Calculated properties

Formula	Space group	System	Functional	Remark	Result	lab value
MgLa₂NiIn	P4/mmm	-	PBEsol	-	DOS within ~0.2 eV of EF 0.835 states/eV per atom	-
SrO₆Br₂	C2/c	-	r2SCAN	-	hole effective mass mh* harmonically averaged over directions 2.350 m₀; VRH shear modulus G 18.95 GPa; Young's modulus E in the Hill approximation 47.24 GPa; Poisson's ratio (Voigt–Reuss–Hill average) 0.246; vL (polycrystal) 3.820 km/s	-
HfSi5N8	F-43m	-	SevenNet-0+D3(BJ) (machine-learned potential)	-	formation enthalpy -1.11 eV per atom	-
Al₂Ga₃N₃As₂	C2	under biaxial strain of +3% in the (001) plane	AM05	-	CBM effective mass 0.11 m₀	-
SrRuO₃ (SRO)	P2₁/m	-	MACE-MPA-0 (machine-learned potential)	-	formation enthalpy -1.86 eV per atom	-
Sn₃Zn₂Te₅	R-3m	at the lattice parameters of Pb₃Zn₂Te₅	r2SCAN	-	DOS within ~0.2 eV of EF 0.137 states/eV per atom	-
Pt₃AgSi₆	R-3m	-	HSE06	doubtful: it includes the strain energy of another functional's geometry	formation enthalpy -0.41 eV per atom	-
C₆H₄F₄Br₂P₂	P-1	-	rVV10	-	bulk modulus K 11 GPa	-
LaFeCuAl₅	Imm2	shear strain of +6.75% between the [001] and [010] directions	mBEEF	-	DOS within ~0.2 eV of EF 0.487 states/eV per atom	-
Pb4SnSe5	R-3m	at 1.5 GPa	HSE06	-	volume per atom 28.1 Å^3/atom	-
Pt₄NiCu₃	P4/mmm	-1.5% uniaxial deformation along [100]	EAM (force field)	-	energy relative to the unstrained structure 0.794 meV per atom; axial stress under uniaxial loading (tensile positive) -1.279 GPa	-
Sr2CoWO6	I4/m	-	PBEsol	-	volume per atom 12.1 Å^3/atom	Sr2CoWO6 (P21/c): volume 12.39 Å³/atom (diffraction)